Al4 As1 P2 Sb1 in Pmm2, #25 / PET-OMat-S (machine-learned potential) / average volume per atom 24 A^3/atom
Mo1 Nb3 S7 Se1 in P3m1, #156 / GFN1-xTB (tight binding) / average volume per atom 17 A^3/atom
Ge1 Mg2 O6 Si1 in Cc, #9, uniaxially strained by +2.4% along [010] / SevenNet-l3i5 (machine-learned potential) / average volume per atom 12 A^3/atom
Ag2S in P43212 / DFT (PBEsol) / average volume per atom 19 A^3/atom [measured: Ag2S (P21/c): volume = 18.93 Å³/atom (diffraction)]
Ge1 Hf1 O6 Zn2 in R3, #146 / MACE-MPA-0+D3(BJ) (machine-learned potential) / average volume per atom 11 A^3/atom
ordered Sn₀.₁Si₀.₄Ge₀.₅ in R3m, #160, under biaxial strain of +2% in the (112̄0) plane / DFT (PBE) / average volume per atom 24 A^3/atom
Mo1 Nb1 S1 Se3 in P3m1, #156, under biaxial strain of +3% in the (0001) plane / PBE+D3(BJ) / average volume per atom 21 A^3/atom
Cs1 Cu2 I3 in Cmcm, #63 / DFT (PBE) / average volume per atom 39 A^3/atom [measured: volume = 34.94 Å³/atom (diffraction)]